Computed values

HfPb$_2$ (space group P4/nmm); DFT-PBEsol; volume: 25.4 Å³ per atom
LaTaSbO (space group P4/nmm); TM; volume: 20.9 Å³ per atom
CsZnAs (space group P$\bar{6}$m2); DFT-PBEsol; volume: 29.6 Å³ per atom
NbNi$_5$ (space group F$\bar{4}$3m), at a pressure of 4 GPa; r2SCAN+rVV10; volume: 11.4 Å³ per atom
TiNiSi$_4$ (space group R$\bar{3}$m); DFT-PBEsol; volume: 14.4 Å³ per atom
Y$_4$NiCu$_3$ (space group P4/mmm); optB86b-vdW; volume: 20.0 Å³ per atom
Ca$_2$AlBiO$_6$ (space group I4/m); DFT-HSE06; volume: 11.7 Å³ per atom
TiHf$_4$ (space group R$\bar{3}$m); DFT-PBEsol; volume: 20.5 Å³ per atom
Rb$_5$AuO$_2$Te (space group P4/mmm); PBEsol+D3; volume: 32.5 Å³ per atom
In3BN3P (space group P3m1), +2% biaxial strain in the (11-20) plane; optB88-vdW; volume: 15.8 Å³ per atom
YInCu$_2$O$_4$ (space group R$\bar{3}$m), superlattice with 2/2 periodicity; DFT-PBEsol; volume: 14.3 Å³ per atom
TiRuPdPt (space group Pmmm); DFT-PBEsol; volume: 14.2 Å³ per atom
Cs$_2$MgCdAs$_2$ (space group P$\bar{4}$m2); DFT-r2SCAN; volume: 31.5 Å³ per atom
TiCo$_2$Ga (space group Fm$\bar{3}$m), (001) in-plane biaxial strain of +1.5%; DFT (LDA); volume: 11.6 Å³ per atom [measured: unstrained TiCo2Ga (Fm-3m): volume = 12.50 Å³/atom (diffraction)]
Ta$_4$Nb$_7$Mo (space group I4/mmm); DFT-r2SCAN; volume: 17.8 Å³ per atom
GaAl$_5$N$_4$P$_2$ (space group P3m1); DFT-PBEsol; volume: 13.3 Å³ per atom